Calculated properties

PBEsol predicts that monoclinic Hf2TiVO8 (Cm, No. 8) ((100) in-plane biaxial strain of +1%) has a calculated energy band gap of 0.00 eV.
LDA gives NaCrSe2 (R-3m) (+1.5% uniaxial strain along [1-100], other dimensions held) a highest spin magnetic moment among all atomic sites of 3.335 μB. Experimentally, unstrained NaCrSe2 (R-3m) has an ordered moment of 2.36 μB (for Cr, powder neutron diffraction).
PBEsol predicts that BaSrTi2O6 (R3m) (-1% biaxial strain in the (0001) plane) has a conduction-band effective mass of 0.68 m_0.
optB88-vdW gives 1T-ZrSe2 (in the SnSe2 lattice) a second-order elastic constant C33 of 40.01 GPa, a second-order elastic constant C44 of 14.13 GPa and a Poisson's ratio from the Hill-averaged bulk and shear moduli of 0.206.
Stillinger-Weber (force field) gives monoclinic Cd5Hg3Te8 (Pm, No. 6) ((010) in-plane biaxial strain of -3%) an energy difference ΔE with respect to the unstrained lattice of 13.67 meV atom⁻¹ and an average of the two in-plane principal stresses (tension taken as positive) of -2.170 GPa.
LAK predicts that monoclinic V3Se4 (C2/m, No. 12) (AFM, alternating (010) planes) has an average DOS within approximately ±0.4 eV of the Fermi level of 0.320 states/eV per atom and a highest spin magnetic moment among all atomic sites of 1.874 μB.
PBE predicts that ZrMoSi2 (Pmm2) has an average DOS within approximately ±0.2 eV of the Fermi level of 0.491 states/eV per atom and a mean magnitude of the group velocity on the Fermi surface of 5.090 10⁵ m/s.
PBEsol predicts that tetragonal Fe4AsP (P4mm, No. 99) ((001) in-plane biaxial strain of +1.2%) has an average DOS within approximately ±0.4 eV of the Fermi level of 0.998 states/eV per atom, a highest spin magnetic moment among all atomic sites of 2.032 μB and an average of the two in-plane principal stresses (tension taken as positive) of 3.055 GPa.
PET-OMat-S (machine-learned potential) predicts that Cs2AgSbCl6 double perovskite has a V/N of 31.8 Å^3/atom. As measured, Cs2AgSbCl6 (Fm-3m) has a volume of 30.32 Å³/atom (213 K, diffraction).
PET-OMat-S (machine-learned potential) predicts that BiS2 (P-3m1) (remark: doubtful: it includes the strain energy of another functional's geometry) has an energy difference ΔE with respect to the C2/m phase of 252.2 meV atom⁻¹.
r²SCAN predicts that alpha-Ta5Si3 (I4/mcm) (+0.8% biaxial strain in the (001) plane) has a V/N of 16.0 Å^3/atom. Experiment gives unstrained Ta5Si3 (I4/mcm) a volume of 15.44 Å³/atom (diffraction).
PBEsol gives monoclinic PdNi3Sn4 (Pm, No. 6) ((100) in-plane biaxial strain of +1%) a V/N of 17.1 Å^3/atom.
SCAN predicts that cubic VO2 (Fm-3m, No. 225) (remark: doubtful: it includes the strain energy of another functional's geometry) has a ΔEf of -2.36 eV per atom. As measured, VO2 (P21/c) has a formation enthalpy of -713.8 kJ/mol, or -2.466 eV/atom (298 K, Kubaschewski thermochemical tables).
PBE+D3(BJ) predicts that hexagonal WAsBr (P-6m2, No. 187) has a ΔEf of 0.07 eV per atom.
r2SCAN+D3(BJ) predicts that alpha-AuO2F6 (-2% axial strain in the [100] direction) has an energy difference ΔE with respect to the unstrained lattice of 0.906 meV atom⁻¹ and a uniaxial normal stress (compression negative) of -0.661 GPa.
r²SCAN gives TaIrCo2 (P4/mmm) (+3.38% shear strain between [110] and [001]) an average DOS within approximately ±0.2 eV of the Fermi level of 0.638 states/eV per atom, a mean magnitude of the group velocity on the Fermi surface of 3.395 10⁵ m/s, an energy difference ΔE with respect to the unstrained lattice of 9.201 meV atom⁻¹ and a shearing stress of 6.798 GPa.
r²SCAN gives TiTa2NbC4 (C2/m) an average DOS within approximately ±0.2 eV of the Fermi level of 0.311 states/eV per atom.
GW (G0W0@PBE) predicts that rhombohedral GaBN2 (R3m, No. 160) has a calculated minimum direct band gap of 4.802 eV.
LDA predicts that rhombohedral In2Ga2AlN5 (R3m, No. 160) has a volumetric mass density of 7.585 g/cm³, a ⟨dNN⟩ of 2.146 angstrom, a length of lattice vector a of 3.059 angstrom, a c-axis lattice parameter of 37.78 angstrom and an average In-site bond length (6 nearest neighbors) of 2.256 angstrom.
LDA predicts that trigonal Ge2SbGaTe5 (P3m1, No. 156) (P3m1 ordered phase, 10% dissimilar pairs) (remark: doubtful: it includes the strain energy of another functional's geometry) has a ΔEf of -0.05 eV per atom.
LDA (VWN) predicts that Mn2IrPd (P4/mmm) has a calculated energy band gap of 0.00 eV.
PBE predicts that PdAuSn8 (C222) (-0.75% biaxial strain in the (001) plane) (remark: doubtful) has an average DOS within approximately ±0.2 eV of the Fermi level of 0.400 states/eV per atom.
PBE predicts that CoAl (Pmm2) (-0.75% uniaxial strain along [001]) has an average DOS within approximately ±0.2 eV of the Fermi level of 0.765 states/eV per atom, a DOS spin polarization near EF of -41.46 % and a highest spin magnetic moment among all atomic sites of 1.246 μB.
GW (G0W0@PBEsol) predicts that zinc blende SiGe (external pressure of 4 GPa) has a calculated minimum direct band gap of 3.157 eV.
TPSS predicts that cubic NaMnF3 (Pm-3m, No. 221) has a magnetization M of 0.00 μ_B/atom.
PET-MAD-S 1.6 (machine-learned potential) gives Ga2B3N3P2 (Cm) a ΔEf of -0.41 eV per atom.
rev-vdW-DF2 gives rhombohedral Mn2PBr (R3m, No. 160) (remark: doubtful) an average DOS within approximately ±0.2 eV of the Fermi level of 0.541 states/eV per atom and a DOS spin polarization near EF of -23.31 %.
MACE-MPA-0 (machine-learned potential) gives rhombohedral ZrTaC2 (R-3m, No. 166) a V/N of 12.0 Å^3/atom.
PET-OMat-S (machine-learned potential) gives chalcopyrite BeGeP2 (-1.5% axial strain in the [001] direction) (remark: without LO-TO splitting) a top zone-centre optical mode of 603 cm⁻¹.
PBE gives hexagonal Zr3Ta2Si3 (P6_3/mcm, No. 193) an average DOS within approximately ±0.4 eV of the Fermi level of 0.560 states/eV per atom.
PBEsol gives wurtzite GaN (P6_3mc, No. 186) ((0001) in-plane biaxial strain of -1.5%) a calculated minimum direct band gap of 1.954 eV. As measured, unstrained GaN (2H, P63mc) has a band gap of 3.39 eV (300 K).
r²SCAN gives hexagonal CeAuSn (P6_3mc, No. 186) (remark: doubtful: it includes the strain energy of another functional's geometry) a ΔEf of -0.85 eV per atom.